1. CdBaGeS₄ [No. 82]: r²SCAN D_calc 3.98 g/cm³, energy relative to competing phases 31 meV/atom, cohesive energy per atom 3.86 eV per atom [expt.: CdBaGeS4 (orthorhombic, Fdd2): density 3.96 g/cm³ (directly measured)]
2. CsCl-type silver chloride: r²SCAN volume per atom 19.6 Å^3/atom [expt.: AgCl (Fm-3m): volume 21.33 Å³/atom (diffraction)]
3. Ba3AlS4Cl [I4/mcm]: PBE volume per atom 27.3 Å^3/atom [expt.: Ba3AlS4Cl (Pnma): volume 27.31 Å³/atom (296 K, diffraction)]
4. tungsten(VI) oxide [No. 167]: r²SCAN theoretical E_gap 1.35 eV [expt.: WO3 (P21/c): band gap 2.76 eV]
5. In₅Ag₈Mg₃ [No. 221], non-spin-polarized: r²SCAN volume per atom 19.1 Å^3/atom
6. GeSbI [No. 156]: r²SCAN+D4 D_calc 5.13 g/cm³, energy relative to competing phases 120 meV/atom
7. Mo3Se4 [P63/m]: r²SCAN ΔEf -0.47 eV per atom
8. LaPTe [No. 65]: HSE06 theoretical E_gap 0.00 eV
9. AlZn₂Mn₃ [No. 164]: r²SCAN D_calc 6.33 g/cm³, energy relative to competing phases 36 meV/atom, cohesive energy per atom 2.85 eV per atom, DOS at the Fermi level 0.32 per eV per atom
10. Pb₆TlPd [No. 87]: r²SCAN D_calc 11.10 g/cm³, energy relative to competing phases 22 meV/atom, cohesive energy per atom 2.96 eV per atom, DOS at the Fermi level 0.48 per eV per atom
11. InPdNa [No. 129]: r²SCAN volume per atom 23.2 Å^3/atom
12. Cr₂BaTe₄ [No. 12]: r²SCAN theoretical E_gap 0.45 eV